We ran HSE12s on Y5PtAu4 in P4/mmm and found that its theoretical band gap is 0.0 eV.
We ran HSE on SiGe (100) in C2 (12.3 Å film, hydrogen-capped) and found that its theoretical band gap is 1.8 eV. Experiment gives Si0.5Ge0.5 (alloy, amorphous) an optical gap of 1.43 eV (film, hydrogenated a-Si,Ge:H, about 50 at.% Ge, magnetron sputtered, Tauc plot).
We ran HISS on Hf3C2 (11-20) in R-3m (4.9 Å film) and found that its theoretical band gap is 0.0 eV.
When a two-dimensional (2D) nanosheet of H2Cd2O3 in P-3m1 (2 layers) is calculated with rVV10, the theoretical band gap is 0.7 eV.
We ran SOGGA on L21 TiPd2Al (110) (10.9 Å film) and found that its theoretical band gap is 0.0 eV.
We ran HSEsol on ZrTi2In5 in I4/mmm and found that its theoretical band gap is 0.0 eV.
We ran MVS on TaRh (101) in P4/mmm (18.2 Å film) and found that its theoretical band gap is 0.0 eV. As measured, bulk TaRh (phase not stated) has a band gap of 0 eV (a metal, no gap).
We ran HISS on Hf2PtSe4Te2 in Cm and found that its theoretical band gap is 1.0 eV.
When a (101)-oriented film of Ti2Pd (about 12 Å thick) is calculated with HSE, the theoretical band gap is 0.0 eV.
When Nb5W3 in P4/mmm is calculated with r2SCAN+SOC, the theoretical band gap is 0.0 eV.
We ran HSE on scheelite-type scandium vanadate (001) in I41/a (7.9 Å film) and found that its theoretical band gap is 4.0 eV. As measured, bulk ScVO4 (I41/amd) has an optical gap of 3.49 eV (77 K, lowest band of the luminescence excitation spectrum).
We ran HSE on a (110) film of Sr5MgIn4 (about 9 Å thick, with Hg for the outermost In) and found that its theoretical band gap is 0.0 eV.
We ran r²SCAN on rock salt uranium antimonide (001) (9.1 Å film) (remark: doubtful: the cell isn't fully relaxed) and found that its theoretical band gap is 0.0 eV. Experiment gives bulk USb (NaCl type, Fm-3m) a band gap of 0 eV (metallic, no gap).
When TiNb3Ga2 in Cmmm is calculated with HSE, the theoretical band gap is 0.0 eV.
We ran BLYP on Ba2Cu4Zn5 (001) in C2/m (6.2 Å film) and found that its theoretical band gap is 0.0 eV.
When GdO2 (010) in C2/m (7.8 Å film) is calculated with GGA-PBEsol, the theoretical band gap is 2.2 eV.
When the (110) surface of TiTa2Nb2 in C2/m (4.3 Å film) is calculated with GGA-PBEsol, the theoretical band gap is 0.0 eV.
When the (001) surface of V2Mo5 in C2/m (20.4 Å film) is calculated with HSE, the theoretical band gap is 0.0 eV.
When a (001)-oriented film of La2Au4Ag3 (about 7 Å thick (on the ordered crystal's own axes), with Cu for the outermost Au) is calculated with r²SCAN, the theoretical band gap is 0.0 eV.
When Ti5CuNi2 in I4/mmm is calculated with HSE, the theoretical band gap is 0.0 eV.
When CdAlSbSe (11-20) in R3m (6.5 Å film) is calculated with HSE, the theoretical band gap is 1.6 eV.
We ran HSE on Y2Rh3Si (10-10) in P63/mmc (4.7 Å film) and found that its theoretical band gap is 0.0 eV.
When PtCu2 (10-10) in P-3m1 (11.6 Å film) is calculated with HSE, the theoretical band gap is 0.0 eV.
We ran LDA on Cs2Rb2ZnBi2 in R-3m and found that its theoretical band gap is 0.3 eV.
We ran GGA-PBEsol on BaAgSn6 in P4/mmm and found that its theoretical band gap is 0.0 eV.
When copper aluminum oxide in Cmcm is calculated with HSE, the theoretical band gap is 3.5 eV.
When TiVC (110) in I41md (6.4 Å film) is calculated with r²SCAN, the theoretical band gap is 0.0 eV.
When PdSn (11-20) in P63/mmc (6.1 Å film) is calculated with GGA-PBEsol, the theoretical band gap is 0.0 eV. When bulk PdSn (B31, Pnma) is measured, the band gap is 0 eV (a metal, no gap).
When a (10-11)-oriented film of aluminum diboride (about 10 Å thick) is calculated with GGA-PBEsol, the theoretical band gap is 0.0 eV.
We ran HSE on strontium zirconate in Pmc21 and found that its theoretical band gap is 4.9 eV.
When a (001)-oriented film of TiPt4 (about 14 Å thick (on the ordered crystal's own axes), with Ni for the outermost Pt) is calculated with HSE, the theoretical band gap is 0.0 eV.
We ran HSE12s on ScTiIr (010) in Pnma (8.6 Å film) and found that its theoretical band gap is 0.0 eV.